Computed values

When Al2NP (P-6m2) is calculated with vdW-DF-cx, the theoretical direct band gap is 0.842 eV.
When the indium gallium aluminum nitride In6GaAlN8 (Pm, no. 6) (under an applied pressure of 12 GPa) is calculated with HSE06@PBE, the theoretical direct band gap is 1.200 eV.
When Sn2SiGeO8 (P1) (+1.6% biaxial strain in the (010) plane) is calculated with DFT-PBE, the theoretical direct band gap is 2.590 eV.
We ran DFT-PBEsol on the strontium zirconium tin oxide Sr2ZrSnO6 (I4/m, no. 87) (uniaxial strain ε = +0.8% along [001]) and found that its theoretical direct band gap is 4.050 eV.
When Ag4ClI3 (P3m1, no. 156) (under +4.5% shear between [1-100] and [0001]) is calculated with HSE06@PBE, the theoretical direct band gap is 2.021 eV.
When the cadmium zinc selenide Cd3ZnSe4 (P3m1, no. 156) (uniaxial strain ε = +1.5% along [11-20]) is calculated with hybrid DFT (HSE06), the theoretical direct band gap is 1.677 eV.
When beta-silicon nitride (biaxially strained by +0.75% in the (0001) plane) is calculated with DFT-PBEsol, the theoretical direct band gap is 4.367 eV. As measured, unstrained Si3N4 (γ, spinel, Fd-3m) has a band gap of 5.05 eV (direct).
We ran DFT (LDA) on Cd6S5Se (P3m1, no. 156) and found that its theoretical direct band gap is 0.561 eV.
When Cd5ZnSe6 (R3) is calculated with HSE06@PBE, the theoretical direct band gap is 1.404 eV.
We ran DFT (LDA) on NaI (Fm-3m) (at 1 GPa) and found that its theoretical direct band gap is 3.502 eV. As measured, NaI (Fm-3m) at ambient pressure has a band gap of 5.96 eV (from Wannier series limit, n=1 and 2 lines, optical exciton series).
We ran r2SCAN+D3(BJ) on InGaPAs (R3m, no. 160) (biaxially strained by -2.4% in the (0001) plane) and found that its theoretical direct band gap is 0.534 eV.
We ran DFT-PBE on Zn2SnGeO6 (R3, no. 146) and found that its theoretical direct band gap is 1.466 eV.
We ran DFT-PBE on cubic hafnium oxide and found that its theoretical direct band gap is 3.761 eV. As measured, HfO2 (monoclinic, P21/c) has a smallest direct gap of 5.61 eV (powder, 300 K, diffuse reflectance).
We ran hybrid DFT (HSE06) on indium(I) chloride (Cmcm, no. 63) and found that its theoretical direct band gap is 1.567 eV.
We ran DFT-PBEsol on Cs3RbClI3 (R-3m) (+2% biaxial strain in the (10-10) plane) and found that its theoretical direct band gap is 3.611 eV.
When a nanosheet of ZnGeCl6 (lattice fixed to that of CdGeCl6) is calculated with HSE06@PBE, the theoretical direct band gap is 4.017 eV.
When the indium gallium oxide InGaO3 (R-3, no. 148) (uniaxial strain ε = -1.6% along [1-100]) is calculated with DFT-PBE, the theoretical direct band gap is 1.690 eV. Measurements on unstrained InGaO3 (β-Ga2O3 type, C2/m) find a band gap of 3.3 eV (approximate).
We ran DFT-PBE on defect chalcopyrite mercury thiogallate (uniaxial strain ε = +1% along [001]) and found that its theoretical direct band gap is 1.569 eV. In the lab, unstrained HgGa2S4 (thiogallate, I-4) shows a smallest direct gap of 2.84 eV (300 K, optical).
We ran r2SCAN+rVV10 on Al4Se3S (P3m1) (+2.4% biaxial strain in the (0001) plane, other dimensions held) and found that its theoretical direct band gap is 2.267 eV.
We ran GW (G₀W₀@PBE) on the cesium potassium magnesium selenide CsKMgSe2 (P-4m2, no. 115) and found that its theoretical direct band gap is 3.185 eV.
We ran DFT (r2SCAN) on the copper tantalum sulfide CuTaS3 (Pnma, no. 62) and found that its theoretical direct band gap is 0.645 eV. In the lab, it shows a band gap of 1.24 eV (photoluminescence).
When SnSiO4 (C2, no. 5) (uniaxial strain ε = -1.5% along [010]) is calculated with DFT-PBEsol, the theoretical direct band gap is 2.996 eV.
When SnGeSe2 (Pmn2_1, no. 31) (-2.25% (010) biaxial strain, out-of-plane dimension fixed) is calculated with hybrid DFT (HSE06), the theoretical direct band gap is 1.032 eV.
We ran rSCAN on ZrTiO4 (I-4m2) and found that its theoretical direct band gap is 2.943 eV. When ZrTiO4 (alloy, Pbcn) is measured, the band gap is 3.65 eV (diffuse reflectance at room temperature).